Calculated properties

LiTl2Cl3 (Cmcm, no. 63) / r²SCAN+rVV10 / energy of formation: -1.50 eV/atom
RuIrZn2 (R-3m, no. 166) / r2SCAN / energy of formation: -0.08 eV/atom
Ca4LaSb4 (P6_322, no. 182) / PBE / energy of formation: -0.94 eV/atom
HoOF (R-3m, no. 166) / r²SCAN+rVV10 / energy of formation: -4.34 eV/atom; vs lab value: formation enthalpy = -1220 kJ/mol (powder, 298 K, oxide melt drop solution calorimetry)
Tl2PtBrCl3 (Amm2, no. 38) / r²SCAN+rVV10 / energy of formation: -0.90 eV/atom
Bi2O2Se (I4/mmm, no. 139) / r²SCAN+rVV10 / energy of formation: -1.11 eV/atom; vs lab value: formation enthalpy = -438 kJ/mol, or -0.907 eV per atom (give or take 0.035, at 298 K, from decomposition pressures)
ZnPt2RhO6 (Cmmm, no. 65) / r2SCAN / energy of formation: -0.86 eV/atom
Mg16ZrAl12 (I-43m, no. 217) / r2SCAN / energy of formation: -0.06 eV/atom
Li2MnTeO6 (R-3) / PBEsol / energy of formation: -1.67 eV/atom
TlReOCl5 (Ama2, no. 40) / r²SCAN+rVV10 / energy of formation: -1.11 eV/atom
CrMoO4 (Pc, no. 7) / r²SCAN+U / energy of formation: -2.12 eV/atom
Ba3Mn9Sb2As6 (Imm2, no. 44) / r²SCAN+rVV10 / energy of formation: -0.77 eV/atom
CuVBr4 (P-42c, no. 112) / r2SCAN / energy of formation: -0.86 eV/atom
KMnO2 (C2/m, no. 12) / PBEsol / energy of formation: -1.64 eV/atom
Ca3Mn2Ni7 (R-3m, no. 166) / r2SCAN / energy of formation: -0.14 eV/atom
AgCr2Te3I (Ima2, no. 46) / r2SCAN / energy of formation: -0.41 eV/atom
NaAu2Al (P63/mmc) / r2SCAN / energy of formation: -0.34 eV/atom
Fe2Cr3O8 (C2/m, no. 12) / r²SCAN+U / energy of formation: -2.01 eV/atom
LaTl2 (Cmmm, no. 65) / r2SCAN / energy of formation: -0.45 eV/atom
Cs2TlGaF6 (Fm-3m, no. 225) / r2SCAN / energy of formation: -2.84 eV/atom
Mn5CH3 (Cmcm) / PBEsol / energy of formation: -0.12 eV/atom
Mg2CdP2 (P-3m1, no. 164) / r²SCAN+rVV10 / energy of formation: -0.51 eV/atom
Fe2O(PO4) (I4_1md, no. 109) / HSE06 / energy of formation: -2.06 eV/atom
AgCuTiCl6 (R3, no. 146) / HSE06 / energy of formation: -1.21 eV/atom
Na4Ba3S5 (R-3m, no. 166) / r²SCAN+rVV10 / energy of formation: -1.86 eV/atom
K4CdAs2 (R-3m, no. 166) / PBE / energy of formation: -0.44 eV/atom
LiMnFeF6 (R3, no. 146) / r²SCAN+U / energy of formation: -2.86 eV/atom
Sc3Ti2Sn3 (P6_3/mcm, no. 193) / PBE / energy of formation: -0.57 eV/atom
Sc3Be3Si2B (P-62m, no. 189) / PBE / energy of formation: -0.38 eV/atom
LuThN2 (I4_1/amd, no. 141) / r2SCAN / energy of formation: -1.80 eV/atom
TaRhP (Pnma, no. 62) / r2SCAN / energy of formation: -0.85 eV/atom
AgGeBr3 (R3c) / vdW-DF-cx / energy of formation: -0.42 eV/atom